PBE run on MnPS₃, ultrathin sheet, -1.5% in-plane biaxial strain finished: IP = 5.20 eV
HSE06@PBE run on HfSiC2 in R3m, +0.5% uniaxial strain along [1-100] finished: calculated minimum direct energy gap = 2.117 eV
revPBE+D3(BJ) run on α-cristobalite SiO₂, (001) biaxial strain, ε = +2.4% finished: atomic volume = 13.6 Å^3/atom [experiment: unstrained SiO2 (P41212): volume 14.27 Å³/atom (diffraction)]
PET-OMAD-S (machine-learned potential) run on ZnGeN₂ in P3m1 (remark: without LO-TO splitting) finished: highest-frequency Γ mode without LO–TO splitting = 760 1/cm [experiment: ZnGeN2 (Pna21): highest zone-centre phonon 785.9 cm⁻¹ (single crystal, polarized micro-Raman)]
MACE-MPA-0 (machine-learned potential) run on Co₉Fe in P6̄m2, at p = 3 GPa finished: atomic volume = 10.9 Å^3/atom
PBE run on TiRuLa₂O₆ in R3̄ (remark: doubtful) finished: orientationally averaged effective hole mass (harmonic average) = 4.492 m0
HSE06@PBE run on Nb₂YLaO₈ in P2, (100) biaxial strain, ε = +1.5% finished: calculated minimum direct energy gap = 5.649 eV
PBEsol run on GaAlO3 in Cm finished: minimum first-shell distance around O = 1.777 angstrom, longest O bond length in the first coordination shell = 2.048 angstrom
PBEsol run on Ag₃Na₃O₂I₂ in P4̄m2, (001) biaxial strain, ε = +2% finished: atomic volume = 19.7 Å^3/atom
PBE run on As₄S₃Te₃, ultrathin sheet finished: electron affinity χ = 4.67 eV
PBE run on Li4Cu2GeSb in P-4m2 finished: electronic DOS in a window of about ±0.2 eV centered on the Fermi energy = 0.216 states/eV per atom
PBEsol run on Hf₂GeSiO₈ in I4̄m2 finished: unit-cell parameter a = 6.633 angstrom, lattice parameter c = 6.105 angstrom, mass per unit volume = 7.242 g cm⁻³, mean distance to the closest neighbouring atom = 1.761 angstrom, minimum first-shell distance around Hf = 2.088 angstrom, longest Hf bond length in the first coordination shell = 2.301 angstrom
r2SCAN run on Fe₂PdCo₃ in P3m1 (remark: doubtful: it includes the strain energy of another functional's geometry) finished: E_form = 0.06 eV atom⁻¹
PET-OMAD-S (machine-learned potential) run on C, ultrathin sheet, in-plane uniaxial ε = -2%, ⊥ shortest lattice translation (remark: without LO-TO splitting) finished: highest-frequency Γ mode without LO–TO splitting = 1638 1/cm
revPBE run on Sn₈AuPd in C222 finished: atomic volume = 26.6 Å^3/atom
r2SCAN+D3(BJ) run on Ga₆Se₅S in Cm (remark: doubtful) finished: effective mass of electrons = 0.17 m0
r2SCAN run on Bi₂BaTe₄, ultrathin sheet finished: electron affinity χ = 4.57 eV
r2SCAN run on Bi₂SnInCu₂Pd₂ in P3m1, sheared by +1.12% between the [11̄00] and [0001] axes finished: calculated E_gap = 0.00 eV
PET-OMAD-S (machine-learned potential) run on HgZnSe₂ in P4̄m2 finished: B_0 = 56 GPa
PBE run on alpha-AlH₃, (0001) biaxial strain, ε = -2.4% (remark: doubtful) finished: unit-cell parameter a = 4.383 angstrom [experiment: unstrained AlH3 (R-3c): a = 4.449, c = 11.804 Å (powder)]
r2SCAN run on ZnMgNI in R3m finished: unit-cell parameter a = 3.497 angstrom, lattice parameter c = 19.37 angstrom, mass per unit volume = 5.600 g cm⁻³, mean distance to the closest neighbouring atom = 2.391 angstrom
HSE06 run on Cd₂SeTe in P4̄m2 finished: calculated E_gap = 1.23 eV
PBE run on HfTi₄CN₄ in R3m, +1% axial strain in the [112̄0] direction finished: atomic volume = 10.2 Å^3/atom
PBEsol run on PbBa₂O₄ in Pbam finished: effective mass of electrons = 0.42 m0
PBE run on Mo₄W₂TaAl in R3̄m finished: electronic DOS in a window of about ±0.2 eV centered on the Fermi energy = 0.703 states/eV per atom
PBE run on SnAsGe2 in Pmm2, at 8 GPa finished: ⟨v_F⟩ = 9.821 10⁵ m/s
r2SCAN run on NbN in I4₁md, (001) biaxial strain, ε = -1.5% finished: E_strain = 13.16 meV/atom, mean biaxial stress (tension positive) = -12.95 GPa
SCAN run on GaAl₂K in F4̄3m finished: E_form = 0.30 eV atom⁻¹
PBEsol run on HfOTe in P3m1 finished: calculated E_gap = 0.00 eV
GLLB-SC run on PbO, ultrathin sheet finished: calculated E_gap = 4.99 eV
PBE+D3(BJ) run on W₄Se₅Te₃ in P3m1 finished: unit-cell parameter a = 3.355 angstrom, lattice parameter c = 26.26 angstrom, mass per unit volume = 9.815 g cm⁻³, mean distance to the closest neighbouring atom = 2.584 angstrom
WC run on NiSe in F4̄3m, using the CuSe cell parameters finished: magnetic moment per atom = 0.00 μB per atom